When Y2SrSe4 (P2/m) is calculated with an optimally tuned hybrid (PBE-based, with a spin-orbit correction), the calculated optimally tuned hybrid-functional separation between the lowest direct gap and the fundamental gap is 0.00 eV.

When Bi2MgSr2 (Ibam) is calculated with PBE, the formation energy per atom is -0.8 eV/atom.

When MoVO4F3 (Cmc2_1) is calculated with r²SCAN+rVV10, the formation energy per atom is -2.5 eV/atom.

We ran HSE06 on cesium tetrabromopalladate(II) (Cmce) and found that its calculated direct gap Eg^dir is 1.79 eV.

We ran r²SCAN on Ga3Gd2Ge (P-6m2) and found that its bulk modulus B is 81 GPa.

When CSCl6 (P-1) is calculated with r²SCAN+D4, the formation energy per atom is -0.2 eV/atom.

We ran r²SCAN+rVV10 on LiF·2H2O (P41212) and found that its net magnetic moment μ is 0.0 μB/atom.

When MnRhN (P4/mmm) is calculated with r²SCAN, the volume is 11 A^3/atom.

We ran r²SCAN on VNi3S4 (C2/m) and found that its formation energy per atom is -0.7 eV/atom.

When lithium iron(III) oxide (P4/mmm) is calculated with r²SCAN+U, the maximum local magnetic moment is 3.85 μ_B, the magnetic polarization J is 0.00 T and the ferromagnetic stabilization energy relative to the lowest competing magnetic order is -252 meV per magnetic atom. Experimentally, LiFeO2 (tetragonal, I41/amd) has an ordered moment of 4.5 μB (for Fe, 77 K).

When CdFeMo2O8 (P2) is calculated with r²SCAN, the volume is 12 A^3/atom.

When Ni2Sr2O5 (Amm2) is calculated with r²SCAN+U, the maximum local magnetic moment is 0.69 μ_B, the magnetic polarization J is 0.00 T and the ferromagnetic stabilization energy relative to the lowest competing magnetic order is -57 meV per magnetic atom.

We ran DD-r²SCANH with spin-orbit coupling on CuMgRbC4 (I-4m2) and found that its lowest direct band-to-band transition energy minus band gap in DD-r2SCANH is 0.06 eV.

When PtTl2 (I4/mcm) is calculated with r²SCAN, the volume is 23 A^3/atom. In the lab, PtTl2 (I4/mcm) shows a volume of 21.58 Å³/atom (diffraction).

We ran r²SCAN+rVV10 on Cs5S2Cl (P21/c) and found that its net magnetic moment μ is 0.0 μB/atom.

We ran LDA linear response, Monte Carlo on CuCrF6 (R-3) (transition: Curie) and found that its Curie temperature from linear response is 430 K.